First-principles data

At the PET-OMat-S (machine-learned potential) level, CsZrCl3 in P63/mmc (remark: without LO-TO splitting) shows a highest phonon wavenumber at q = 0 (without LO–TO splitting) of 260 cm-1.

At the GGA-PBEsol level, hcp La shows an atomic volume of 34.7 Å3/atom. Experiment gives La (Fm-3m) a volume of 37.03 Å³/atom (diffraction).

At the SevenNet-0 (machine-learned potential) level, MgZn4O5 in R3m, No. 160 ((0001) in-plane biaxial strain of +1%, no out-of-plane cell relaxation) shows a strain energy of 2.249 meV atom⁻¹ and a mean in-plane stress (negative in compression) of 2.856 GPa.

According to SevenNet-l3i5 (machine-learned potential), CoAu2CuSn4 in P2/m, No. 10 has a lowest Γ-point phonon frequency excluding acoustic modes (imaginary reported as negative) of 36.30 cm-1.